Simulation summary

PBE predicts that BrCl2Na3 (P-6m2) has an E_form of -1.74 eV atom⁻¹. PBE predicts that Cd3Mg4O7 (R-3m) has a conduction-band effective mass of 0.23 m0. vdW-DF2 predicts that NaCl-type lanthanum monoantimonide (under biaxial strain of +2% in the (001) plane, other dimensions fixed) (remark: without LO-TO splitting) has a highest Γ-point phonon frequency of 108 cm-1. PET-OMat-S (machine-learned potential) predicts that alpha-trimagnesium diantimonide (remark: without LO-TO splitting) has a highest Γ-point phonon frequency of 238 cm-1. r2SCAN+SOC predicts that auricupride (AuCu3) has a mean atomic volume of 13.0 Å³/atom. In the lab, AuCu3 (Pm-3m) shows a volume of 13.08 Å³/atom (diffraction). PBEsol gives Ca2SrTi3O9 (Amm2) (-1.5% uniaxial strain along [100]) a hole effective mass (harmonic mean over directions) of 1.217 m0, an E_strained − E_unstrained of 2.202 meV/atom and a uniaxial normal stress (compression negative) of -3.905 GPa. LDA predicts that AgRu3 (Pm-3m) (remark: doubtful) has a softest optical mode frequency at q = 0 (negative if unstable) of 103.7 cm-1. AM05 gives Li2PdSb (F-43m) a density of states within about 0.2 eV of the Fermi energy of 0.307 states/eV per atom and a ⟨v_F⟩ of 8.164 10⁵ m/s. PBEsol gives CdPbSe2 (Cm) (constrained to the PbCdS2 lattice) a mean nearest-neighbour distance of 2.635 Å and an avg. 1NN shell distance (Se site) of 2.684 Å. SevenNet-l3i5 (machine-learned potential) gives TiSiO4 (titanium orthosilicate) (Pnc2) ((001) plane strained biaxially by -1%) a mean atomic volume of 9.0 Å³/atom. LDA gives PtSSe3V (P3m1) ((0001) plane strained biaxially by -0.8%) a magnetic moment of 0.19 Bohr magnetons per atom. rSCAN gives Ba2FeNbO6 (barium ferroniobate) (Amm2) (remark: doubtful: it includes the strain energy of another functional's geometry) an E_form of -2.82 eV atom⁻¹. r2SCAN gives Sr2TiGeO6 (Fm-3m) (on the lattice of Sr2HfGeO6) (remark: doubtful) a hole effective mass (harmonic mean over directions) of 1.142 m0. PBE+D3(BJ) gives SiO2 (P6222) an orientationally averaged electronic relative permittivity ε_r,∞ of 2.360. When SiO2 (amorphous) is measured, the electronic permittivity is 2.13. PET-OMAD-S+D3(BJ) (machine-learned potential) gives LaYO3 (lanthanum yttriate) (P3m1) a mean atomic volume of 14.5 Å³/atom. PBEsol gives Cu2Mg (Fd-3m) a density of states within about 0.2 eV of the Fermi energy of 0.408 states/eV per atom and a temperature of fusion (T_fus) of 1161 K. Experiment gives it a melting point of 819 °C (thermal analysis).